Compound  Symmetry  Case  Functional  Remark  ω_max(Γ) [cm⁻¹]  expt.
carbon dioxide (CO2)  #60  under 2 GPa pressure  SevenNet-0+D3(BJ) (machine-learned potential)  without LO-TO splitting  2368  CO2 (alpha-CO2 (cubic), Pa-3): highest zone-centre phonon 2344 cm⁻¹ (film, 65 K, infrared transmission spectroscopy)
Al1 Nb1 Ru2  #123  -  AM05  without LO-TO splitting  377  -
Ga1 Ru8  #139  -  PBEsol  without LO-TO splitting  256  -
Al1 Na1 Se4 Ti1  #82  -  PBEsol  without LO-TO splitting  357  -
Cu2 Sc1 Te4 Y1  #10  -  MACE-MPA-0+D3(BJ) (machine-learned potential)  without LO-TO splitting  220  -
Au6 Fe2 Ni1  #12  -  MACE-MPA-0 (machine-learned potential)  without LO-TO splitting  176  -
Co9 Ni1 Ta2  #123  -  EAM (force field)  without LO-TO splitting  298  -
Au1 Cr1 Rh6  #123  -  r2SCAN  without LO-TO splitting  248  -
Cu1 In1 Ni2  #123  -  PET-OMat-S (machine-learned potential)  without LO-TO splitting  240  -
Mn1 Rb1 S2  #119  -  PET-OMat-S (machine-learned potential)  not the ground state; without LO-TO splitting  292  -
C10 Ge1 Sn1  #156  -  GFN1-xTB (tight binding)  without LO-TO splitting  1270  -
Na1 Se4 Ta1 Tl2  #121  -  PET-OMat-S (machine-learned potential)  without LO-TO splitting  261  -